1. anatase-type ZrO2: optB88-vdW volume 14.6 Å³/atom [experimental value: ZrO2 (P21/c): volume = 11.72 Å³/atom (diffraction)]